Cd2SbCl (R3m, rhombohedral), in the Cd2AsCl lattice
functional: PBEsol
remark: without LO-TO splitting
highest-frequency Γ mode without LO–TO splitting: 215 cm^-1

ordered Cd0.25Mg0.75Te (Pmm2, orthorhombic)
functional: PBEsol
remark: without LO-TO splitting
highest-frequency Γ mode without LO–TO splitting: 272 cm^-1

C6H10N22O4 (P-1, triclinic), under an applied pressure of 1.5 GPa
functional: HSE06+D3(BJ)
remark: without LO-TO splitting
highest-frequency Γ mode without LO–TO splitting: 3636 cm^-1
experiment: C6H10N22O4 (P-1) at ambient pressure: highest zone-centre phonon = 3417 cm⁻¹ (infrared)

NbMn2S4 (C2/m, monoclinic)
functional: SevenNet-0 (machine-learned potential)
remark: without LO-TO splitting
highest-frequency Γ mode without LO–TO splitting: 355 cm^-1

MgAg2GeSe2Te2 (P1, triclinic)
functional: PET-MAD-S 1.6 (machine-learned potential)
remark: without LO-TO splitting
highest-frequency Γ mode without LO–TO splitting: 339 cm^-1

TiTe2, two-dimensional (2D) nanosheet
functional: LDA
remark: without LO-TO splitting
highest-frequency Γ mode without LO–TO splitting: 281 cm^-1

Sn7Ge5Si2 (Cm)
functional: PET-MAD-S 1.6 (machine-learned potential)
remark: without LO-TO splitting
highest-frequency Γ mode without LO–TO splitting: 359 cm^-1

ordered In0.8Al0.2P0.6As0.4 (Imm2, orthorhombic)
functional: PET-OMAD-S (machine-learned potential)
remark: without LO-TO splitting
highest-frequency Γ mode without LO–TO splitting: 401 cm^-1